Simulation summary

## tetragonal yttrium oxide fluoride [P4/nmm]
DFT (r2SCAN) results
formation energy: -4.19 eV per atom
measured: YOF (R-3m): formation enthalpy -1235 kJ/mol, or -4.266 eV/atom (powder, 298 K, oxide melt drop solution calorimetry)

## DyTlTe2 [R-3m]
DFT (r2SCAN) results
formation energy: -1.25 eV per atom

## Ti3Sn2O10 [Cmm2]
r²SCANh results
formation energy: -2.73 eV per atom

## Be2Co [Fd-3m]
DFT (r2SCAN) results
formation energy: -0.19 eV per atom